First-principles data

We ran DFT-PBEsol on VPtNi (space group C2/c, monoclinic) (+2.4% biaxial strain in the (001) plane) and found that its electronic DOS in a window of about ±0.2 eV centered on the Fermi energy is 0.789 states/eV per atom, its strain energy is 21.43 meV per atom and its mean in-plane stress (negative in compression) is 10.83 GPa.
We ran optB88-vdW+U on NaWO2 (space group R-3m) and found that its calculated band gap is 0.00 eV.
When PtPdCo2Si4 (space group Pm) (-3% uniaxial strain along [010]) is calculated with DFT-PBEsol (remark: doubtful: it includes the strain energy of another functional's geometry), the strain energy is 1.784 meV per atom.
We ran DFT-PBEsol on Hf2ZrNbSe8 (space group P-4m2) (remark: doubtful: the result may have an error that comes from the set-up or the analysis) and found that its average distance from the Se site to the atoms in its nearest-neighbour shell is 3.004 angstrom.
We ran DFT (LDA) on NaSr2TaS6 (space group Fm-3m, cubic) and found that its electronic DOS in a window of about ±0.2 eV centered on the Fermi energy is 0.780 states/eV per atom.
We ran rev-vdW-DF2 on TiNbN2 (space group P4/mmm, tetragonal) (+0.5% uniaxial strain along [001]) and found that its average volume per atom is 10.3 Å³/atom.
We ran DFT-PBEsol on Sr2ZrHfO6 (space group Pmm2, orthorhombic) (on the lattice of Sr2ZrTiO6) and found that its ⟨d_NN⟩ is 2.123 angstrom and its average Hf-site bond length (5 nearest neighbors) is 1.999 angstrom.
When Ni4GeSi3 (space group P21, monoclinic) is calculated with PET-OMat-S (machine-learned potential) (remark: doubtful: it relaxed to a cell whose proportions differ from the given one's by over 8%), the average volume per atom is 12.5 Å³/atom.
We ran DFT-r2SCAN on Ge2Sb2Se5 (space group Cm, monoclinic) (+0.8% biaxial strain in the (010) plane) and found that its average volume per atom is 27.1 Å³/atom.
We ran GW (G0W0@PBE) on hafnium germanate (HfGeO4) (space group Pc, monoclinic) and found that its calculated band gap is 5.84 eV.
We ran DFT-PBEsol on spinel iron diindium tetrasulfide (spins alternating (001) planes) and found that its electronic DOS in a window of about ±0.4 eV centered on the Fermi energy is 0.403 states/eV per atom, its largest local spin magnetic moment μ_spin is 3.010 μB and its ΔE relative to the FM-initialized calculation is 19.15 meV per Fe atom.
We ran PBE+D4 on MgZnO2 (space group P-4m2, tetragonal) (+2% biaxial strain in the (001) plane, other dimensions held) and found that its strain energy is 7.765 meV per atom and its mean in-plane stress (negative in compression) is 4.874 GPa.
When corundum-type indium sesquioxide (space group R-3c, rhombohedral) (-1% biaxial strain in the (0001) plane) is calculated with HSE06@PBE, the calculated lowest direct bandgap is 2.753 eV. In the lab, unstrained In2O3 (cubic, Ia-3) shows a band gap of 2.8 eV.
When a sheet of CdI2 is calculated with DFT-HSE06, the EA is 3.61 eV.
We ran PBE0@PBE on Ge2CO6 (space group C2, monoclinic) and found that its calculated band gap is 6.02 eV.
When zirconium nitride fluoride (ZrNF) (space group F-43m, cubic) is calculated with rSCAN (remark: without LO-TO splitting), the highest phonon wavenumber at q = 0 (without LO–TO splitting) is 530 cm-1.
We ran DFT-r2SCAN on delafossite ScCuO2 (space group R-3m) (at 1.5 GPa) and found that its lattice parameter a is 3.209 angstrom, its unit-cell edge length c is 17.07 angstrom, its density is 4.595 g/cm^3 and its ⟨d_NN⟩ is 1.897 angstrom. In the lab, ScCuO2 (delafossite, R-3m) at ambient pressure shows a = 3.22, c = 17.099 Å.
When Ge2Si (space group I4/mmm, tetragonal) is calculated with LAK, the electronic DOS in a window of about ±0.2 eV centered on the Fermi energy is 0.374 states/eV per atom and the mean carrier speed at the Fermi energy is 13.19 10⁵ m/s.
When Mn2GaO4 (space group Fd-3m, cubic) is calculated with DFT-r2SCAN, the largest local spin magnetic moment μ_spin is 4.210 μB.
We ran PW91 on NbRu2Ti (space group Fm-3m, cubic) (remark: doubtful) and found that its electronic DOS in a window of about ±0.2 eV centered on the Fermi energy is 0.893 states/eV per atom.
We ran GFN1-xTB (tight binding) on GaAlAs2 (space group P-4m2) (-4.5% biaxial strain in the (001) plane, other dimensions held) and found that its strain energy is 45.59 meV per atom and its mean in-plane stress (negative in compression) is -7.988 GPa.
When σ-Ta2Al (at 10 GPa) is calculated with revTPSS, the calculated band gap is 0.00 eV. Measurements on Ta2Al (P42/mnm) at ambient pressure find a band gap of 0 eV (metallic, no gap).
We ran DFT-PBEsol on diamond-structure elemental lead and found that its average volume per atom is 41.0 Å³/atom. As measured, Pb (Fm-3m) has a volume of 30.32 Å³/atom (diffraction).
We ran DFT-PBEsol on hexagonal Gd2O3 (space group P-3m1) (-4.5% uniaxial strain along [1-100], other dimensions held) and found that its lowest zone-center optical phonon frequency (negative if imaginary) is 107.5 cm-1.